First-principles data

Crystal & Symmetry & System & Theory & Remark & Result & expt. \\
\hline
Na$_5$Sr$_2$Bi$_3$ & #139 & - & r²SCAN+rVV10 & doubtful: it includes the strain energy of another functional's geometry & energy of formation -0.64 eV per atom & - \\
SnSb$_2$S$_2$Te$_2$ & #160 & +2.4% equibiaxial strain in (0001) & rev-vdW-DF2 & - & energy relative to the unstrained cell 7.284 meV/atom; mean in-plane stress, positive in tension 1.708 GPa & - \\
InGa$_2$AlO$_6$ & #146 & - & WC & - & volume 10.2 Å³ per atom & - \\
Ta$_2$W$_2$CN & #10 & +0.75% strain applied along the [100] axis & DFT-PBEsol & - & volume 12.8 Å³ per atom & - \\
NaCl-type MgTe & - & - & PBE+D3 & - & elastic constant C11 105.4 GPa & - \\
cubic CsGeCl$_3$ & #221 & - & PET-OMAD-S (machine-learned potential) & - & energy of formation -1.39 eV per atom & - \\
Ga5As4Sb & Cm & - & MACE-MPA-0 (machine-learned potential) & - & lowest optical phonon at the zone centre (negative if imaginary) 55.93 cm⁻¹ & - \\
cristobalite-like GeSe2 & I-42d & -2.4% uniaxial strain along [100], other dimensions held & DFT-HSE06 & - & computed smallest direct gap 2.458 eV & unstrained GeSe2 (P21/c): band gap = 2.74 eV (at an unstated temperature) \\
Ru2FeNi & C2/m & +1.2% biaxial strain in the (001) plane & DFT-PBEsol & - & lattice constant a 8.526 Å; lattice constant b 2.623 Å; lattice constant c 4.482 Å; density 10.69 g/cm³; mean distance to the nearest neighbour 2.556 Å; shortest distance from Fe to its first shell of neighbours 2.552 Å & - \\
La$_2$AsN & #123 & - & DFT-PBE & - & volume 24.7 Å³ per atom & - \\
CoCl$_2$ & - & freestanding sheet & HSEsol & - & electron affinity 4.19 eV & - \\
Mg2ZnO3 & P-3m1 & +2% uniaxial strain along [0001] & DFT-r2SCAN & - & computed band gap 3.50 eV & - \\
GeBiSbTe4 & - & sheet, +3% uniaxial strain along a shortest lattice vector & DFT-HSE06 & doubtful & ionization potential 5.46 eV & - \\
NbSi$_3$C$_2$Ge$_2$ & #156 & - & rev-vdW-DF2 & - & density 4.779 g/cm³; mean distance to the nearest neighbour 2.141 Å; lattice constant a 3.016 Å; lattice constant c 15.29 Å; mean distance from the Nb site to its first shell of neighbours 2.113 Å & - \\
MgScGaSnN$_4$ & #6 & +3.6% equibiaxial strain in (100) & HSE06+D3(BJ)-ATM & - & computed smallest direct gap 2.120 eV & - \\
HfSnO$_4$ & #115 & - & DFT-PBEsol & - & volume 11.2 Å³ per atom & - \\
Hf$_2$ZrTiO$_8$ & #25 & +2% equibiaxial strain in (001) & DFT-PBEsol & - & computed smallest direct gap 3.484 eV & - \\
Ta & #229 & - & AM05 & - & volume 17.6 Å³ per atom & volume = 18.01 Å³/atom (diffraction) \\
MgO & #123 & - & DFT (LDA) & - & highest zone-centre vibration of the computed cell 679.6 cm⁻¹ & - \\
NiAl$_5$ & #123 & - & EAM (force field) & - & bulk modulus 81 GPa & - \\
NaNbO$_3$ & #160 & - & DFT-PBE & doubtful: the cell is unstable against strain in DFT & elastic constant C11 217.6 GPa; elastic constant C12 100.5 GPa; elastic constant C13 78.80 GPa; elastic constant C33 192.0 GPa; elastic constant C44 0.57 GPa; shear modulus (Hill average) 38.24 GPa & - \\
Pb$_4$S$_3$Se & #69 & - & DFT-PBE & - & volume 27.7 Å³ per atom & - \\
Sr$_2$ZrTiO$_6$ & #38 & at 2 GPa & DFT-PBEsol & - & lattice constant a 7.915 Å; lattice constant b 5.705 Å; lattice constant c 5.757 Å; density 5.243 g/cm³; mean distance to the nearest neighbour 2.060 Å; shortest distance from Zr to its first shell of neighbours 1.997 Å & - \\
Ru$_3$Co$_3$Ni & #160 & - & DFT-PBEsol & - & computed band gap 0.00 eV & - \\